Relaxed structures from a DFT study of Ca on Li's site in LiNbO3 (R3c)

They can include metastable forms and reference structures, such as a clean host or a free molecule. Learned potentials proposed many of the starting structures, and made any amorphous part.

A periodic cell (CaLi15Nb16O48, charge +1), relaxed in r2SCAN with forces of up to 0.15 eV/Å left:
80
Lattice="-5.1376 -8.8986 0 -10.2753 0 0 -5.1376 -2.9662 -9.2559" pbc="T T T"
Li -12.833 -7.383 -9.225
Li -7.735 -7.415 -9.223
Li -10.252 -2.986 -9.231
Nb -17.875 -10.356 -8.538
Nb -12.906 -10.299 -8.536
Nb -15.445 -6.032 -8.534
Nb -10.271 -5.929 -8.508
O -9.328 -10.597 -7.724
O -9.284 -7.306 -7.651
O -11.963 -6.108 -7.655
O -14.782 -4.42 -7.722
O -9.579 -4.385 -7.65
O -6.711 -2.784 -7.721
O -14.555 -10.541 -7.649
O -17.259 -8.817 -7.644
O -12.152 -8.818 -7.64
O -14.421 -7.338 -7.644
O -6.837 -6.118 -7.645
O -11.834 -2.859 -7.642
Li -10.247 -8.922 -6.965
Li -12.872 -4.457 -6.964
Li -7.695 -4.418 -6.967
Li -15.409 -8.9 -6.863
Nb -12.839 -7.413 -6.211
Nb -7.704 -7.408 -6.211
Nb -10.279 -2.965 -6.212
Nb -5.137 -2.964 -6.249
O -10.936 -10.304 -5.402
O -8.682 -8.798 -5.364
O -13.557 -5.877 -5.362
O -6.153 -4.316 -5.399
O -13.736 -3.168 -5.394
O -8.591 -3.117 -5.356
O -16.097 -10.331 -5.325
O -13.83 -8.775 -5.326
O -16.313 -7.587 -5.317
O -11.158 -7.574 -5.335
O -8.409 -5.868 -5.343
O -11.263 -4.347 -5.345
Li -12.814 -10.368 -4.64
Li -10.273 -5.928 -4.623
Li -5.159 -5.912 -4.635
Li -12.844 -1.507 -4.634
Nb -10.265 -8.877 -3.951
Nb -12.828 -4.463 -3.951
Nb -7.725 -4.449 -3.953
Nb -15.407 -8.895 -3.898
O -11.928 -9.102 -3.091
O -6.705 -5.776 -3.085
O -4.261 -4.615 -3.072
O -12.193 -2.916 -3.086
O -6.997 -2.899 -3.071
O -4.153 -1.384 -3.068
O -6.781 -9.085 -2.962
O -14.746 -7.386 -2.954
O -9.567 -7.361 -3.04
O -11.867 -5.829 -3.042
O -9.391 -4.606 -3.044
O -9.299 -1.333 -2.954
Li -12.829 -7.455 -2.297
Li -7.672 -7.389 -2.303
Li -10.317 -2.952 -2.298
Li -5.135 -2.966 -2.322
Nb -10.273 -5.928 -1.637
Nb -5.12 -5.808 -1.64
Nb -7.612 -1.558 -1.641
Nb -2.683 -1.524 -1.64
O -13.281 -8.819 -0.782
O -6.268 -7.095 -0.783
O -11.276 -1.88 -0.774
O -8.358 -8.862 -0.704
O -11.219 -7.287 -0.71
O -13.777 -6.125 -0.694
O -8.631 -6.067 -0.701
O -10.978 -4.436 -0.707
O -5.855 -4.328 -0.728
O -3.601 -2.903 -0.729
O -8.696 -2.803 -0.699
O -5.963 -1.666 -0.723
Ca -15.408 -8.896 -0.262

A periodic cell (CaLi37Nb38O114, charge +1), relaxed in r2SCAN:
190
Lattice="7.7065 10.3818 4.6279 12.8441 -1.4831 -4.6279 -5.1376 11.8649 -4.6279" pbc="T T T"
O 8.333 8.93 -7.723
O 6.135 10.565 -7.722
O 8.649 11.651 -7.723
Li 5.14 8.922 -6.956
Li 10.253 8.889 -6.955
Li 7.725 13.334 -6.955
Nb 10.291 5.935 -6.221
Nb 2.563 10.365 -6.221
Nb 7.706 10.381 -6.243
Nb 10.264 14.843 -6.221
O 12.151 3.104 -5.371
O 6.809 5.763 -5.358
O 9.582 7.48 -5.372
O 6.705 9.024 -5.385
O -0.819 10.172 -5.371
O 4.255 10.208 -5.372
O 9.382 10.194 -5.385
O 7.03 11.927 -5.385
O 12.154 11.914 -5.357
O 4.154 13.467 -5.357
O 9.28 13.457 -5.372
O 11.786 17.869 -5.371
O 9.285 4.577 -5.346
O 11.959 5.784 -5.345
O 4.446 7.465 -5.346
O 1.597 8.997 -5.345
O 11.861 9.017 -5.346
O 1.889 11.916 -5.346
O 6.81 14.663 -5.347
O 11.943 14.652 -5.347
O 9.561 16.364 -5.345
Li 10.274 2.997 -4.616
Li 2.57 7.403 -4.606
Li 7.701 7.426 -4.618
Li 12.853 7.424 -4.605
Li 0.026 11.85 -4.616
Li 5.148 11.864 -4.618
Li 10.268 11.855 -4.618
Li 7.694 16.319 -4.605
Li 12.817 16.298 -4.616
Nb 10.204 0.076 -3.916
Nb 7.716 4.462 -3.918
Nb 12.845 4.461 -3.904
Nb 0.008 8.89 -3.904
Nb 5.134 8.905 -3.919
Nb 10.268 8.892 -3.919
Nb 2.573 13.331 -3.918
Nb 7.713 13.345 -3.919
Nb 12.825 13.35 -3.918
Nb -2.469 13.37 -3.916
Nb 15.38 17.697 -3.916
Nb 10.262 17.793 -3.904
O 6.025 4.288 -3.052
O 13.823 11.974 -3.052
O 3.268 14.884 -3.052
O 8.56 -0.154 -3.034
O 5.822 1.549 -3.048
O 10.959 1.574 -3.033
O 3.55 3.077 -3.031
O 8.695 3.099 -3.037
O 13.838 3.084 -3.048
O 11.171 4.288 -3.028
O 3.255 5.984 -3.048
O 8.393 6 -3.041
O 13.534 6.006 -3.044
O 1.002 7.522 -3.045
O 6.135 7.547 -3.049
O 11.263 7.538 -3.044
O -1.681 8.72 -3.047
O 3.463 8.723 -3.044
O 8.593 8.727 -3.045
O 13.739 8.726 -3.048
O 0.695 10.428 -3.029
O 5.828 10.44 -3.045
O 10.946 10.439 -3.049
O 16.11 10.435 -3.031
O -1.548 11.968 -3.033
O 3.567 11.977 -3.041
O 8.695 11.978 -3.045
O 0.904 13.166 -3.037
O 6.035 13.159 -3.049
O 11.155 13.168 -3.041
O 16.296 13.167 -3.048
O -1.846 14.909 -3.034
O 8.389 14.884 -3.044
O 13.517 14.879 -3.037
O 0.998 16.429 -3.048
O 6.123 16.435 -3.048
O 11.251 16.43 -3.029
O 16.403 16.389 -3.035
O 3.457 17.633 -3.031
O 8.58 17.617 -3.044
O 13.706 17.602 -3.033
O 10.96 19.341 -3.047
Li 7.694 1.498 -2.287
Li 10.274 5.945 -2.302
Li 15.376 5.913 -2.307
Li 0.001 5.973 -2.307
Li 5.14 5.951 -2.308
Li 2.579 10.376 -2.302
Li 7.706 10.381 -2.301
Li 12.825 10.374 -2.308
Li 0.019 14.833 -2.287
Li 5.152 14.819 -2.308
Li 10.264 14.824 -2.302
Li 15.405 14.813 -2.287
Li 7.741 19.259 -2.307
Nb 0.018 3.086 -1.652
Nb 17.867 7.37 -1.652
Nb 5.232 20.686 -1.652
Nb 5.17 2.992 -1.62
Nb 10.28 2.969 -1.595
Nb 2.567 7.418 -1.599
Nb 7.703 7.42 -1.598
Nb 12.841 7.412 -1.599
Nb -0.001 11.858 -1.595
Nb 5.143 11.864 -1.598
Nb 10.271 11.859 -1.598
Nb 15.373 11.88 -1.62
Nb 2.574 16.271 -1.62
Nb 7.709 16.312 -1.599
Nb 12.838 16.316 -1.595
O 2.125 0.074 -0.781
O 19.423 10.702 -0.782
O 1.57 20.369 -0.782
O 4.202 1.638 -0.697
O 1.634 2.767 -0.705
O 6.835 2.794 -0.738
O 4.445 4.516 -0.741
O 9.579 4.523 -0.724
O 1.579 6.056 -0.723
O 6.715 6.051 -0.735
O 11.845 6.053 -0.733
O 4.248 7.23 -0.745
O 14.516 7.24 -0.723
O 9.379 7.254 -0.72
O 17.336 8.93 -0.705
O 1.887 8.961 -0.733
O 7.017 8.958 -0.713
O 12.165 8.963 -0.745
O 4.16 10.496 -0.72
O 9.283 10.496 -0.712
O 14.416 10.491 -0.741
O 1.695 11.69 -0.724
O 6.818 11.691 -0.713
O 11.951 11.69 -0.736
O 17.029 11.72 -0.697
O 4.45 13.404 -0.735
O 9.578 13.395 -0.72
O 14.713 13.421 -0.737
O 1.569 14.93 -0.737
O 11.843 14.933 -0.724
O 6.704 14.952 -0.745
O 4.256 16.139 -0.741
O 9.385 16.131 -0.734
O 1.886 17.787 -0.697
O 7.022 17.85 -0.723
O 4.147 19.447 -0.705
Li 2.56 4.459 0.017
Li 7.698 4.451 0.009
Li 5.133 8.877 -0.013
Li 10.296 8.906 -0.014
Li 15.408 8.887 0.017
Li 12.846 13.34 0.009
Li 2.573 13.354 0.009
Li 7.689 13.363 -0.014
Li 5.149 17.799 0.017
Nb 5.123 5.913 0.699
Nb 10.254 5.903 0.696
Nb 2.552 10.413 0.696
Nb 7.705 10.381 0.712
Nb 12.865 10.379 0.698
Nb 10.309 14.828 0.696
Nb 5.127 14.851 0.698
O 5.792 7.473 1.541
O 11.18 10.179 1.541
O 6.144 13.493 1.541
O 3.451 5.753 1.588
O 10.983 7.467 1.566
O 3.543 9.001 1.565
O 13.842 9.012 1.588
O 8.591 14.677 1.565
O 5.824 16.38 1.588
O 8.682 9.05 1.662
O 6.063 10.202 1.661
O 8.371 11.892 1.662
Li 7.658 7.415 2.32
Li 10.299 11.824 2.321
Li 5.16 11.905 2.32
Ca 7.706 10.382 4.364

A periodic cell (CaLi15Nb16O48, charge +1), relaxed in HSE06 with forces of up to 0.16 eV/Å left:
80
Lattice="-5.1376 -8.8986 0 -10.2753 0 0 -5.1376 -2.9662 -9.2559" pbc="T T T"
Li -12.829 -7.385 -9.252
Li -7.733 -7.411 -9.252
Nb -17.886 -10.358 -8.534
Nb -12.901 -10.308 -8.533
Nb -15.441 -6.02 -8.532
Nb -10.272 -5.929 -8.504
O -9.296 -10.635 -7.725
O -14.829 -4.429 -7.723
O -6.695 -2.739 -7.722
O -14.506 -10.576 -7.646
O -17.311 -8.844 -7.641
O -12.208 -8.839 -7.635
O -14.417 -7.279 -7.641
O -9.275 -7.253 -7.646
O -6.791 -6.158 -7.64
O -11.92 -6.143 -7.65
O -9.629 -4.406 -7.644
O -11.823 -2.8 -7.638
Li -10.249 -8.922 -6.989
Li -12.87 -4.454 -6.989
Li -7.693 -4.42 -6.99
Li -15.408 -8.9 -6.892
Nb -12.84 -7.414 -6.205
Nb -7.704 -7.408 -6.206
Nb -10.28 -2.963 -6.206
Nb -5.137 -2.963 -6.246
O -10.884 -10.327 -5.395
O -8.695 -8.741 -5.355
O -13.502 -5.896 -5.353
O -6.161 -4.259 -5.392
O -13.782 -3.203 -5.385
O -16.048 -10.349 -5.321
O -13.84 -8.723 -5.321
O -16.355 -7.62 -5.311
O -11.202 -7.611 -5.325
O -8.355 -5.887 -5.334
O -11.274 -4.291 -5.335
O -8.635 -3.154 -5.346
Li -12.81 -10.368 -4.667
Li -5.159 -5.906 -4.662
Li -12.847 -1.509 -4.661
Li -10.273 -5.928 -4.648
Nb -15.408 -8.895 -3.892
Nb -10.262 -8.878 -3.941
Nb -12.83 -4.464 -3.941
Nb -7.724 -4.445 -3.942
O -11.885 -9.138 -3.084
O -6.696 -5.723 -3.078
O -4.221 -4.658 -3.056
O -12.243 -2.936 -3.078
O -7.052 -2.914 -3.054
O -4.136 -1.329 -3.053
O -6.74 -9.119 -2.962
O -14.795 -7.405 -2.953
O -9.621 -7.381 -3.029
O -11.856 -5.771 -3.03
O -9.346 -4.646 -3.034
O -9.289 -1.28 -2.953
Li -12.833 -7.458 -2.323
Li -7.667 -7.392 -2.326
Li -5.134 -2.966 -2.347
Li -10.314 -2.947 -2.323
Nb -10.273 -5.928 -1.623
Nb -5.124 -5.818 -1.632
Nb -7.617 -1.548 -1.635
Nb -2.672 -1.523 -1.633
O -13.273 -8.836 -0.776
O -6.26 -7.081 -0.776
O -11.294 -1.877 -0.767
O -8.309 -8.888 -0.702
O -11.243 -7.232 -0.704
O -13.825 -6.156 -0.691
O -8.667 -6.113 -0.693
O -10.92 -4.442 -0.703
O -5.798 -4.353 -0.722
O -3.609 -2.842 -0.723
O -8.699 -2.747 -0.699
O -6.014 -1.703 -0.715
Ca -15.408 -8.895 -0.285
Li -5.119 -0.02 -0.001

A periodic cell (CaLi15Nb16O48, net moment 1 μB), relaxed in HSE06 with forces of up to 0.18 eV/Å left:
80
Lattice="-5.1376 -8.8986 0 -10.2753 0 0 -5.1376 -2.9662 -9.2559" pbc="T T T"
Li -12.832 -7.363 -9.229
Li -7.733 -7.396 -9.247
Nb -17.898 -10.359 -8.54
Nb -12.908 -10.316 -8.54
Nb -15.462 -5.988 -8.545
Nb -10.198 -5.928 -8.549
O -9.31 -10.632 -7.733
O -14.403 -7.281 -7.664
O -11.902 -6.163 -7.667
O -14.814 -4.417 -7.711
O -6.703 -2.755 -7.728
O -14.51 -10.57 -7.638
O -17.314 -8.858 -7.633
O -12.2 -8.859 -7.644
O -9.269 -7.273 -7.613
O -6.778 -6.169 -7.595
O -9.635 -4.394 -7.63
O -11.831 -2.798 -7.636
Li -10.264 -8.915 -6.981
Li -12.852 -4.474 -7.017
Li -7.695 -4.426 -6.989
Li -15.391 -8.875 -6.901
Nb -12.835 -7.381 -6.253
Nb -5.135 -2.966 -6.258
Nb -7.719 -7.411 -6.203
Nb -10.282 -2.962 -6.209
O -10.9 -10.327 -5.412
O -13.501 -5.881 -5.359
O -6.16 -4.26 -5.393
O -13.786 -3.191 -5.383
O -16.052 -10.349 -5.315
O -8.692 -8.755 -5.349
O -13.83 -8.708 -5.346
O -16.362 -7.627 -5.299
O -11.204 -7.606 -5.345
O -8.359 -5.888 -5.322
O -11.274 -4.286 -5.332
O -8.637 -3.152 -5.339
Li -12.819 -10.343 -4.674
Li -10.281 -5.941 -4.662
Li -5.16 -5.905 -4.672
Li -12.857 -1.511 -4.66
Nb -10.282 -8.885 -3.953
Nb -15.388 -8.881 -3.912
Nb -12.832 -4.46 -3.941
Nb -7.726 -4.441 -3.936
O -11.92 -9.126 -3.093
O -6.698 -5.729 -3.082
O -4.223 -4.647 -3.053
O -12.24 -2.93 -3.085
O -7.036 -2.921 -3.054
O -4.172 -1.328 -3.089
O -14.774 -7.386 -2.967
O -9.629 -7.387 -3.034
O -11.859 -5.767 -3.031
O -9.343 -4.641 -3.025
O -9.274 -1.293 -2.972
O -6.676 -9.097 -2.92
Li -12.835 -7.468 -2.341
Li -7.668 -7.394 -2.324
Li -5.111 -2.953 -2.313
Li -10.32 -2.923 -2.306
Nb -2.68 -1.473 -1.671
Nb -10.272 -5.94 -1.622
Nb -5.124 -5.82 -1.633
Nb -7.617 -1.545 -1.642
O -13.293 -8.837 -0.775
O -6.251 -7.09 -0.779
O -8.333 -8.855 -0.7
O -11.248 -7.25 -0.707
O -13.82 -6.147 -0.69
O -8.66 -6.114 -0.7
O -10.923 -4.487 -0.679
O -5.817 -4.371 -0.729
O -8.678 -2.753 -0.704
O -11.256 -1.956 -0.709
O -6.013 -1.688 -0.723
O -3.63 -2.882 -0.644
Ca -15.436 -8.928 -0.319
Li -5.119 -0.02 0

A periodic cell (CaLi15Nb16O48, charge +1), relaxed in DD-RSH-CAM with forces of up to 0.17 eV/Å left:
80
Lattice="-5.1376 -8.8986 0 -10.2753 0 0 -5.1376 -2.9662 -9.2559" pbc="T T T"
Nb -17.886 -10.361 -8.538
Nb -12.9 -10.307 -8.537
Nb -15.442 -6.016 -8.537
Nb -10.273 -5.929 -8.504
O -9.281 -10.649 -7.719
O -14.85 -4.435 -7.716
O -6.689 -2.716 -7.717
O -14.489 -10.594 -7.643
O -17.336 -8.85 -7.638
O -12.233 -8.842 -7.634
O -14.41 -7.254 -7.639
O -9.266 -7.231 -7.643
O -11.906 -6.161 -7.647
O -6.777 -6.178 -7.639
O -9.652 -4.409 -7.642
O -11.813 -2.779 -7.637
Li -10.251 -8.919 -6.994
Li -12.867 -4.455 -6.994
Li -7.695 -4.422 -6.996
Li -15.408 -8.899 -6.903
Nb -12.839 -7.415 -6.204
Nb -7.705 -7.406 -6.204
Nb -10.281 -2.964 -6.206
Nb -5.136 -2.963 -6.246
O -10.862 -10.331 -5.392
O -6.17 -4.239 -5.389
O -13.795 -3.22 -5.383
O -16.026 -10.351 -5.321
O -13.849 -8.703 -5.322
O -8.704 -8.72 -5.35
O -16.368 -7.638 -5.313
O -11.216 -7.629 -5.323
O -13.478 -5.899 -5.348
O -8.333 -5.891 -5.332
O -11.281 -4.269 -5.333
O -8.649 -3.174 -5.342
Li -12.808 -10.367 -4.674
Li -10.273 -5.928 -4.659
Li -5.16 -5.905 -4.669
Li -12.847 -1.511 -4.668
Nb -15.408 -8.895 -3.888
Nb -10.263 -8.876 -3.939
Nb -12.829 -4.463 -3.94
Nb -7.725 -4.447 -3.94
O -11.871 -9.157 -3.08
O -6.687 -5.702 -3.075
O -4.206 -4.676 -3.052
O -12.266 -2.938 -3.075
O -7.075 -2.918 -3.05
O -6.73 -9.132 -2.966
O -14.812 -7.406 -2.957
O -9.646 -7.383 -3.028
O -11.845 -5.748 -3.029
O -9.331 -4.667 -3.032
O -9.282 -1.265 -2.958
O -4.127 -1.307 -3.049
Li -5.134 -2.966 -2.352
Li -12.835 -7.46 -2.328
Li -7.665 -7.392 -2.331
Li -10.315 -2.944 -2.328
Nb -10.273 -5.928 -1.624
Nb -5.124 -5.824 -1.629
Nb -7.624 -1.546 -1.63
Nb -2.666 -1.519 -1.629
O -13.256 -8.84 -0.775
O -6.266 -7.064 -0.775
O -11.307 -1.891 -0.766
O -8.291 -8.89 -0.701
O -11.255 -7.209 -0.706
O -13.836 -6.171 -0.691
O -8.681 -6.136 -0.696
O -10.893 -4.443 -0.705
O -5.774 -4.36 -0.718
O -3.615 -2.819 -0.719
O -8.706 -2.73 -0.699
O -6.03 -1.719 -0.712
Ca -15.408 -8.897 -0.279
Li -7.689 -4.42 -0.003
Li -2.595 -4.442 -0.002
Li -5.121 -0.02 -0.007

A periodic cell (CaLi15Nb16O48, net moment 1 μB), relaxed in DD-RSH-CAM with forces of up to 0.16 eV/Å left:
80
Lattice="-5.1376 -8.8986 0 -10.2753 0 0 -5.1376 -2.9662 -9.2559" pbc="T T T"
Li -12.83 -7.362 -9.233
Nb -15.47 -5.983 -8.55
Nb -17.895 -10.36 -8.543
Nb -12.904 -10.319 -8.543
Nb -10.191 -5.927 -8.544
O -9.291 -10.649 -7.726
O -14.395 -7.257 -7.666
O -11.894 -6.184 -7.666
O -14.835 -4.425 -7.701
O -6.694 -2.735 -7.724
O -14.492 -10.588 -7.637
O -17.336 -8.861 -7.634
O -12.222 -8.863 -7.645
O -9.263 -7.253 -7.603
O -6.77 -6.185 -7.597
O -9.654 -4.398 -7.625
O -11.82 -2.779 -7.636
Li -10.266 -8.912 -6.986
Li -12.848 -4.476 -7.024
Li -7.696 -4.424 -6.993
Li -15.388 -8.873 -6.917
Nb -12.833 -7.379 -6.256
Nb -5.137 -2.963 -6.253
Nb -7.718 -7.412 -6.197
Nb -10.282 -2.963 -6.206
O -10.882 -10.329 -5.413
O -13.845 -8.687 -5.35
O -13.476 -5.88 -5.355
O -6.169 -4.239 -5.391
O -13.8 -3.207 -5.378
O -16.029 -10.352 -5.318
O -8.7 -8.735 -5.344
O -16.367 -7.641 -5.308
O -11.219 -7.625 -5.345
O -8.338 -5.894 -5.319
O -11.282 -4.266 -5.328
O -8.651 -3.172 -5.335
Li -12.822 -10.339 -4.682
Li -10.282 -5.943 -4.672
Li -5.16 -5.903 -4.679
Li -12.858 -1.513 -4.671
Nb -15.389 -8.879 -3.905
Nb -10.282 -8.886 -3.948
Nb -12.832 -4.457 -3.937
Nb -7.726 -4.443 -3.933
O -11.905 -9.143 -3.089
O -6.687 -5.708 -3.08
O -12.263 -2.93 -3.079
O -4.173 -1.315 -3.091
O -14.786 -7.388 -2.972
O -9.655 -7.386 -3.034
O -11.849 -5.743 -3.03
O -9.328 -4.663 -3.022
O -4.208 -4.665 -3.049
O -7.062 -2.925 -3.05
O -9.269 -1.272 -2.974
O -6.68 -9.102 -2.941
Li -12.835 -7.47 -2.345
Li -7.669 -7.391 -2.328
Li -5.112 -2.956 -2.314
Li -10.32 -2.918 -2.308
Nb -2.674 -1.472 -1.673
Nb -10.272 -5.939 -1.622
Nb -5.125 -5.826 -1.63
Nb -7.62 -1.545 -1.635
O -13.273 -8.841 -0.772
O -6.256 -7.077 -0.782
O -8.313 -8.865 -0.699
O -11.256 -7.229 -0.709
O -13.833 -6.165 -0.688
O -8.674 -6.139 -0.702
O -10.9 -4.49 -0.681
O -5.798 -4.381 -0.722
O -8.683 -2.736 -0.702
O -11.258 -1.963 -0.708
O -6.028 -1.703 -0.718
O -3.643 -2.871 -0.636
Ca -15.429 -8.924 -0.306
Li -2.599 -4.426 -0.001
Li -5.118 -0.022 -0.008
